{"compound": "CuAuAgSbTe4", "space_group": "P222, no. 16", "method": "MGGAC", "D(E) averaged from about 0.2 eV below to about 0.2 eV above EF [states/eV per atom]": 0.556}
{"compound": "ZnNaKO2", "space_group": "C2/c, no. 15", "method": "DD-r2SCANH", "computed minimum vertical band gap [eV]": 5.049}
{"compound": "scheelite-type barium tungstate", "space_group": "I41/a, no. 88", "system": "biaxial ε∥ = +2%, (001) plane", "method": "PBEsol", "remark": "without LO-TO splitting", "ω_max(Γ) [cm^-1]": 913, "experimental value": "unstrained BaWO4 (I41/a): highest zone-centre phonon 925 cm⁻¹ (spontaneous Raman)"}
{"compound": "SnGaNaO4", "space_group": "I-4, no. 82", "method": "MS1", "me* [m₀]": 0.41}
{"compound": "ZrCoAs", "space_group": "F-43m", "system": "-2.4% biaxial strain in the (001) plane", "method": "SCAN0", "computed minimum vertical band gap [eV]": 3.762, "E(ε) − E(0) [meV atom⁻¹]": 22.95, "⟨σ∥⟩ (tension positive) [GPa]": -9.771}
{"compound": "VKOBr3Cl", "space_group": "P1, no. 1", "system": "(001)-plane biaxial strain: +1.5%, cell clamped out of plane", "method": "r2SCAN", "E(ε) − E(0) [meV atom⁻¹]": 0.625, "⟨σ∥⟩ (tension positive) [GPa]": 0.232}
{"compound": "Al2PtIr", "space_group": "P4/mmm, no. 123", "method": "optB88-vdW", "lowest optical phonon frequency at Γ (imaginary shown as negative) [cm^-1]": 32.14}
{"compound": "In2Mg3O6", "space_group": "R3m, no. 160", "method": "BEEF-vdW", "E_f [eV atom⁻¹]": -2.18}
{"compound": "lutetium(III) selenide (Lu2Se3)", "space_group": "P21/m, no. 11", "method": "r2SCAN+SOC", "computed E_gap [eV]": 1.13}
{"compound": "ordered Sn0.2Si0.8C", "space_group": "Imm2, no. 44", "method": "vdW-DF3-opt1", "me* [m₀]": 0.30}
{"compound": "ordered Ga0.375Al0.625P", "space_group": "R3m, no. 160", "method": "r2SCAN0+SOC", "computed E_gap [eV]": 3.04}
{"compound": "SnGa2MgO6", "space_group": "R3, no. 146", "method": "HSE06", "remark": "doubtful: it includes the strain energy of another functional's geometry", "E_f [eV atom⁻¹]": -2.06}